First-principles data

Ti2Ge (I4/mcm, #140); LDA; calculated band gap 0.00 eV
(11-20) InAl3As2Sb2 surface (P3m1, #156), 4.2 Å film; HSE03; calculated minimum vertical band gap 2.183 eV
Ca5Zn3 (Fmmm, #69); r2SCAN; lattice parameter along the a axis 10.98 angstrom; lattice parameter b 10.98 angstrom; lattice parameter c 15.63 angstrom
chalcopyrite CuInSe2 (I-42d, #122); r2SCAN; K0 61 GPa; vs measured: bulk modulus = 53.6 GPa (chalcopyrite)
(11-20) TaMo2CN2 surface (P-6m2, #187), 8.7 Å film; HSE06; near-Fermi-level density of states (DOS, window half-width ≈ 0.2 eV) 0.311 states/eV per atom
Sr5Nb4O15 (P-3m1, #164); r²SCAN0; calculated band gap 5.20 eV; vs measured: Sr5Nb4O15 (P-3c1): optical gap = 4.04 eV (at an unstated temperature, from the onset of diffuse reflectance, on a powder)
SrCuGe (P213, #198); r2SCAN (remark: doubtful: it includes the strain energy of another functional's geometry); E_form -0.43 eV atom⁻¹
(0 0 1) Cr3C surface (Pnma, #62), 6.7 Å film; HSE06 (remark: doubtful: it includes the strain energy of another functional's geometry); E_surf 2.94 J m-2
SrAu6Si (R-3m); HSEsol; near-Fermi-level density of states (DOS, window half-width ≈ 0.2 eV) 0.295 states/eV per atom
Ti2Mo3 (C2/m), (100) surface, 6.3 Å film; PBEsol; E_surf 2.55 J m-2
(10-10) Mg6MnGa2 surface (P-62m, #189), 20.8 Å film; r2SCAN (remark: not the ground state); E_surf 0.76 J m-2
CsRbAgSb (P21/m, #11), Ba_{Rb}, 1 in 8; HSE06; calculated largest spacing between adjacent energy levels near the Fermi level 1.557 eV; calculated occupied-unoccupied gap 0.000 eV
Cs2BaHg2S4 (C2/m, #12); PBEsol (remark: doubtful); direction-averaged hole mass mh (harmonic mean) 0.753 mₑ
Cs2Rb2K4Pd3PtTe8 (P1, #1); r2SCAN; direction-averaged hole mass mh (harmonic mean) 0.677 mₑ; mixing energy relative to CsRbK2Pt2Te4 and CsRbK2Pd2Te4 in the C2 structure 0.903 meV/atom
(1 0 0) CdHg4SeTe4 surface (Imm2, #44), 9.1 Å film; HSE06; calculated band gap 1.25 eV
YWN3 (Pm, #6), C_{N} (site 2 of 3), 1 in 21; HSE06 (remark: doubtful: it includes the strain energy of another functional's geometry); substitution energy E_sub 3.80 eV
(0 0 1) ZrNbSb surface (I4/mmm, #139), 7.4 Å film; PBEsol; near-Fermi-level density of states (DOS, window half-width ≈ 0.2 eV) 0.610 states/eV per atom
Mg3RhIn3 (P63/mmc); WC; near-Fermi-level density of states (DOS, window half-width ≈ 0.4 eV) 0.377 states/eV per atom
Cd2SSe (Cm, #8), S_{Se}[0] (site 2 of 2), 32-atom cell; HSE06; calculated largest spacing between adjacent energy levels near the Fermi level 1.785 eV; calculated occupied-unoccupied gap 1.785 eV
InSbS3 (C2/m), sheet, 2 layers; r²SCAN+D3(BJ)-ATM; valence band maximum below the vacuum level 6.00 eV
Ga4AlBN4BiSb (Cm, #8); r2SCAN; E_form -0.04 eV atom⁻¹
(0 0 1) wolframite-type MgWO4 surface, 4.9 Å film; PBEsol; electron affinity 3.36 eV
(1 0 0) Y3Sc2InN6 surface (C2/m, #12), 5.0 Å film; r2SCAN; electron work function 2.98 eV
Ti2CuAl2 (Fmm2, #42); PBEsol; lattice parameter along the a axis 4.004 angstrom; lattice parameter b 4.005 angstrom; lattice parameter c 18.39 angstrom; calculated density 4.801 g/cc; average nearest-neighbor distance ⟨dNN⟩ 2.663 angstrom; mean nearest-neighbour (NN) distance of aluminum for a coordination number of 12 2.764 angstrom